First-principles data

With DFT (PBEsol), we obtain for Ga3AlAs4 [I-42m] (+1% uniaxial strain along [100]) a volume per atom of 23.1 Å^3/atom.
With MACE-MPA-0 (machine-learned potential), we obtain for CdZnSeS [No. 25] (under biaxial strain of -1% in the (001) plane) a volume per atom of 24.6 Å^3/atom.
With PET-OMat-S (machine-learned potential), we obtain for MnFePt₃Ni₃ [No. 115] a volume per atom of 12.9 Å^3/atom.
Calculations on KBiHf₂O₆ [No. 25] (+3% [010] uniaxial strain) with RPBE yield a volume per atom of 15.0 Å^3/atom.
With SevenNet-0 (machine-learned potential), we obtain for TiCuAl₂ [No. 123] a volume per atom of 14.9 Å^3/atom.
With PBE+D3(BJ), we obtain for LiVNI [No. 187] (remark: doubtful) a volume per atom of 13.8 Å^3/atom.
With DFT (LDA), we obtain for MgZnAsI [P3m1] a volume per atom of 27.9 Å^3/atom.
With DFT (r2SCAN), we obtain for Ta₅AlSiC₃ [No. 160] a volume per atom of 13.4 Å^3/atom.
With PET-OMat-S (machine-learned potential), we obtain for PtNiSi₂ [No. 26] (under biaxial strain of -1.5% in the (001) plane) a volume per atom of 13.5 Å^3/atom.
Calculations on SnPb2Se2Te [P-3m1] with DFT (PBEsol) yield a volume per atom of 29.3 Å^3/atom.
Calculations on Na6ZnCd2 [C2/m] with DFT (PBE) yield a volume per atom of 28.8 Å^3/atom.
With PET-MAD-S 1.6 (machine-learned potential), we obtain for SnTiO₄ [No. 141] a volume per atom of 12.1 Å^3/atom.
Calculations on Ba₂OsH₆ [No. 225] with DFT (PBE) yield a volume per atom of 14.8 Å^3/atom.
With AM05, we obtain for ZnIn₂ [No. 140] a volume per atom of 21.6 Å^3/atom.
Calculations on Al₂InGaO₆ [No. 146] with DFT (PBEsol) yield a volume per atom of 9.7 Å^3/atom.
Calculations on TiTaO4 [Cmmm] with DFT (PBE) yield a volume per atom of 11.4 Å^3/atom.
Calculations on Ti3GeO8 [Pm] (+2% uniaxial strain along [010]) with DFT (PBEsol) yield a volume per atom of 16.4 Å^3/atom.
With DFT (r2SCAN), we obtain for CaIn2C2 [P2/m] a volume per atom of 18.2 Å^3/atom.
With PBE+D3(BJ), we obtain for Al4N2PAs [Imm2] a volume per atom of 19.1 Å^3/atom.
Calculations on clausthalite (PbSe) (-3% [111] uniaxial strain) with GFN1-xTB (tight binding) yield a volume per atom of 25.8 Å^3/atom. When unstrained PbSe (Fm-3m) is measured, the volume is 28.45 Å³/atom (120 K, diffraction).
With DFT (PBEsol), we obtain for PtPdSi₂ [No. 31] (-3% [100] uniaxial strain) a volume per atom of 14.7 Å^3/atom.
Calculations on Zn₂As₂O₇ [No. 12] (under biaxial strain of +1% in the (010) plane) with DFT (r2SCAN) yield a volume per atom of 12.0 Å^3/atom. Experiment gives unstrained Zn2As2O7 (C2/c) a volume of 12.13 Å³/atom (240 K, diffraction).
Calculations on Ga4Br7 [R-3m] (+1.5% biaxial strain in the (0001) plane) with DFT (r2SCAN) yield a volume per atom of 32.8 Å^3/atom.
With DFT (r2SCAN), we obtain for TaCoCu [No. 74] a volume per atom of 12.8 Å^3/atom.